When orthorhombic CdZn$_{3}$Te$_{2}$Se$_{2}$ (space group Pmm2) is calculated with MACE-MPA-0 (machine-learned potential), the bulk elastic modulus is 47 GPa.
We ran rev-vdW-DF2 on L12 TiIr$_{3}$ and found that its mean atomic volume is 14.3 Å^3/atom. Experimentally, TiIr3 (Pm-3m) has a volume of 14.21 Å³/atom (diffraction).
When tetragonal Cu$_{2}$HgPbS$_{4}$ (space group I$\bar{4}$2m) (under 1 GPa pressure) is calculated with r²SCAN+SOC, the mean atomic volume is 21.7 Å^3/atom.
We ran LDA on LaInS2 (space group Amm2) and found that its E$_{form}$ is -1.58 eV/atom.
We ran MACE-MPA-0 (machine-learned potential) on TlBr2I (space group P63/mmc) (remark: doubtful: it relaxed to a cell whose proportions differ from the given one's by over 8%) and found that its E$_{form}$ is -0.67 eV/atom.
When tetragonal CuGaCl$_{4}$ (space group I$\bar{4}$) (-1% biaxial strain parallel to (001)) is calculated with PBEsol (remark: without LO-TO splitting), the highest phonon wavenumber at q = 0 (without LO–TO splitting) is 352 1/cm.
We ran sX-LDA on tetragonal CuIn$_{2}$PSe$_{2}$ (space group I$\bar{4}$m2) and found that its mean atomic volume is 24.5 Å^3/atom.
We ran SevenNet-l3i5 (machine-learned potential) on orthorhombic SrCaHf$_{2}$O$_{6}$ (space group Pmc2$_{1}$) and found that its Voigt–Reuss–Hill shear modulus is 87.95 GPa, its isotropic Young's modulus in the Voigt–Reuss–Hill (VRH) scheme is 222.0 GPa, its Voigt-Reuss-Hill Poisson ratio ν$_{VRH}$ is 0.262, its aggregate compressional wave velocity V$_{P}$ is 6.161 km s⁻¹, its polycrystalline shear wave velocity is 3.498 km s⁻¹ and its Debye characteristic temperature from elastic data is 487.3 K.
When rhombohedral Rb$_{3}$Al$_{2}$GaBi$_{3}$H$_{3}$ (space group R3) is calculated with LDA, the effective mass of electrons is 0.05 mₑ.
We ran rVV10 on trigonal Ta$_{2}$W$_{2}$S$_{7}$Se (space group P3m1) and found that its bulk elastic modulus is 56 GPa.
We ran HSEsol on monoclinic Rb$_{2}$SnCd$_{2}$Te$_{4}$ (space group C2/m) and found that its computed bandgap is 1.45 eV.
When trigonal Sr$_{2}$CN$_{2}$F$_{2}$ (space group P$\bar{3}$m1) (+0.5% strain applied along the [1$\bar{1}$00] axis) is calculated with optPBE-vdW, the lowest ω$_{opt}$(Γ) (< 0 if imaginary) is 67.06 1/cm.
When rhombohedral Ga$_{5}$PAs$_{3}$Sb (space group R3m) is calculated with PET-OMat-S (machine-learned potential), the mean atomic volume is 24.4 Å^3/atom.
When BaZrO3 (space group R-3) is calculated with r²SCAN, the lowest ω$_{opt}$(Γ) (< 0 if imaginary) is 104.4 1/cm, the orientationally averaged electronic relative permittivity ε$_{r}$,∞ is 3.923, the n$_{∞}$ (orientational average) is 1.981 and the birefringence Δn (n$_{e}$ − n$_{o}$) is -0.077. Measurements on BaZrO3 (Pm-3m) find an electronic permittivity of 4.
We ran r²SCAN on Ta$_{3}$AlC$_{2}$ MAX phase (+0.5% strain applied along the [1$\bar{1}$00] axis) and found that its mean atomic volume is 13.2 Å^3/atom. Experiment gives unstrained Ta3AlC2 (P63/mmc) a volume of 13.32 Å³/atom (293 K, diffraction).
When hexagonal TaN (space group P$\bar{6}$2m) (under 6 GPa pressure) is calculated with r²SCAN (remark: without LO-TO splitting), the highest phonon wavenumber at q = 0 (without LO–TO splitting) is 719 1/cm.
We ran PBEsol on ZnYSn2 (space group P4/mmm) and found that its bulk elastic modulus is 68 GPa.
We ran HSE06 on Rb2TaMnF6 (space group Fm-3m) and found that its computed bandgap is 0.89 eV.
When Hf2Co (space group I4/mcm) is calculated with r²SCAN, the phonon-induced electrical resistivity parallel to the basal plane at 300 K is 78.45 micro-ohm cm, the phonon-limited electrical resistivity ρ$_{c}$ at 300 K is 94.72 micro-ohm cm, the EPC constant λ is 0.977 and the electronic MFP λ$_{e}$ (T = 300 K) is 2.010 nm.
When trigonal Ba$_{2}$Ni$_{3}$ (space group P$\bar{3}$m1) is calculated with r²SCAN, the volumetric mass density is 5.380 g cm⁻³, the nearest-neighbor distance averaged over all atoms is 2.541 angstrom, the cell parameter a is 4.166 angstrom, the c is 9.253 angstrom and the average distance from the Ba site to its first coordination shell is 2.721 angstrom.
We ran r²SCAN on orthorhombic Sc$_{3}$NiCu$_{2}$ (space group Cmmm) (-1.5% biaxial strain parallel to (001)) and found that its computed bandgap is 0.00 eV.
When cubic MgCd$_{3}$S$_{4}$ (space group P$\bar{4}$3m) (-1.6% biaxial strain parallel to (001)) is calculated with DD-PBE0, the computed min. direct gap is 2.963 eV.
When tetragonal MgZnTe$_{2}$ (space group I$\bar{4}$2d) (-1% biaxial strain parallel to (110)) is calculated with HSEsol+SOC, the mean atomic volume is 30.1 Å^3/atom.
When ilmenite-type MnIrO$_{3}$ is calculated with mBEEF (remark: not the ground state), the N(E) within ~0.2 eV of E$_{F}$ is 0.786 states/eV per atom and the largest on-site spin moment is 4.154 Bohr magnetons.